DFT results

In5AlAs2P4 (space group P1)
functional: r2SCAN meta-GGA
effective mass of electrons: 0.09 m_0

ordered Hf0.5Zr0.5O2 (space group Pmn21, #31)
functional: r2SCAN+rVV10
median photon energy hν for optical transitions: 8.888 eV

PdTiSi (space group Pnma, #62), manganese on the titanium site, with 25% manganese
functional: r2SCAN meta-GGA
cell parameter a: 6.295 Å
cell parameter along the b axis: 3.781 Å
c-axis length: 7.397 Å
doped-site bond distance d_avg, averaged over the 15 nearest neighbours: 2.940 Å
relative change in mean atomic volume: -0.158 %

Ni4Pt3Fe (space group Immm, #71), (010) facet, 9.4-Å-thick slab
functional: GGA-PBEsol
work function Φ: 5.24 eV

InZnCsCl6 (space group P312, #149), (11-20) facet, 9.7-Å-thick slab
functional: GGA-PBEsol
computed band gap: 3.42 eV

delafossite CuScO2 (space group R-3m, #166)
functional: HISS
computed maximum gap around the Fermi energy: 4.286 eV
computed E_LUMO − E_HOMO: 4.286 eV
expt.: optical gap = 3.88 eV (3-layer polytype, powder, UV-vis absorption spectra)

AgAuSc (space group P4/nmm, #129), (100) facet, 8.8-Å-thick slab
functional: r2SCAN meta-GGA
γ_surf: 1.64 J/m2

MgTi4InN2 (space group P-6m2), (11-20) surface, 7.6 Å film
functional: DFT-LDA
remark: doubtful: it includes the strain energy of another functional's geometry
γ_surf: 2.31 J/m2

TaHfSi (space group P4/mbm, #127)
functional: MACE-MPA-0 (machine-learned potential)
volume per atom: 17.3 A^3/atom

Ga2Mg4Sr (space group Cmmm, #65), (100) facet, 9.0-Å-thick slab
functional: HISS
computed band gap: 0.00 eV

HfScSb (space group P4/nmm, #129), tungsten on the scandium site, substitution level 1/8
functional: r2SCAN meta-GGA
ΔE_sub: 3.32 eV

Ga2ZnMg3P2N8 (space group P1, #1)
functional: GGA-PBEsol
volume per atom: 10.9 A^3/atom

Ta2Nb3Te4 (space group Cm)
functional: DFT-LDA
remark: doubtful: it includes the strain energy of another functional's geometry
mixing energy relative to Nb5Te4 and Ta5Te4 in the I4/m structure: 10.67 meV/atom

TiSi2C3 (space group Cm, #8)
functional: ωB97X
computed maximum gap around the Fermi energy: 6.856 eV
computed E_LUMO − E_HOMO: 6.856 eV

orthorhombic ruthenium diboride, silicon on the ruthenium site, with 12.5% silicon
functional: GGA-PBEsol
electronic density of states near the Fermi level (within about 0.4 eV): 0.262 states/eV per atom

CuLa2Si2 (space group C2/m, #12), (010) facet, 8.4-Å-thick slab
functional: HSE06 hybrid DFT
computed band gap: 0.00 eV

ScGa3Al2N6 (space group P-4m2), neutral Al vacancy, 48-atom cell
functional: DSH
remark: doubtful
computed maximum gap around the Fermi energy: 1.980 eV

RhPd3Ca2Ge2P2 (space group C2, #5)
functional: r2SCAN meta-GGA
volume per atom: 17.4 A^3/atom

Zn2Hg3CdS6 (space group P3m1, #156), neutral sulfur-on-mercury antisite (site 3 of 3), supercell of 36 atoms
functional: r2SCAN meta-GGA
computed maximum gap around the Fermi energy: 0.554 eV
computed E_LUMO − E_HOMO: 0.554 eV

Ag2CaSiSe4 (space group I222, #23)
functional: HISS
computed smallest valence-to-conduction band gap at the same k-point: 1.764 eV

TiRh3 (space group Pm-3m), Cu substituting for Rh, 4.17% Cu
functional: HSE06 hybrid DFT
electronic density of states near the Fermi level (within about 0.4 eV): 0.545 states/eV per atom

NiPd2Te4 (space group C2/m, #12), (001) facet, 11.6-Å-thick slab
functional: r2SCAN meta-GGA
γ_surf: 0.71 J/m2

Sb4Te3 (space group R-3m, #166), calcium on the antimony site (6-fold site), substitution level 1/16
functional: r2SCAN meta-GGA
computed E_LUMO − E_HOMO: 0.000 eV

GaInHg4Ag2Se8 (space group Pm, #6)
functional: r2SCAN meta-GGA
average distance between In and its 4 nearest neighbours: 2.605 Å
average distance between Ga and its 4 nearest neighbours: 2.445 Å

Co2NbSc (space group P4/mmm, #123)
functional: MGGAC
magnetization M: 0.54 μB per atom

Ge3SSeTe (space group Cm), (010) surface, 7.9 Å film
functional: DFT-LDA
computed band gap: 0.69 eV

Zn3S2Se (space group P21, #4), boron on the zinc site (site 2 of 3), substitution level 1/12
functional: DFT-LDA
computed maximum gap around the Fermi energy: 1.561 eV
computed E_LUMO − E_HOMO: 0.000 eV

Zn7BeTe8 (space group Amm2, #38)
functional: r2SCAN meta-GGA
cell parameter a: 8.571 Å
cell parameter along the b axis: 8.567 Å
c-axis length: 12.10 Å

Zr8C2SO (space group C2/m, #12)
functional: DFT-LDA
remark: doubtful: it includes the strain energy of another functional's geometry
mixing energy relative to Zr4CO and Zr4CS in the P2/m structure: 31.84 meV/atom

orthorhombic LaTiO3 (space group Pnma), Ru substituting for Ti, 1 in 8
functional: r2SCAN meta-GGA
remark: doubtful: two programs disagree under PBEsol
electronic density of states near the Fermi level (within about 0.4 eV): 0.270 states/eV per atom
total spin magnetic moment of the cell: 5.996 μB
largest atomic spin magnetic moment: 0.673 μB

Co2Fe (space group C2/m, #12), (110) facet, 3.4-Å-thick slab
functional: HSE06 hybrid DFT
remark: doubtful
work function Φ: 3.96 eV

Zr3SSe5 (space group P3m1, #156), neutral sulfur vacancy defect, supercell of 36 atoms
functional: DFT-LDA
remark: doubtful: the moment doesn't fit the electron count, so bands are partly filled on this k-mesh
computed E_LUMO − E_HOMO: 0.000 eV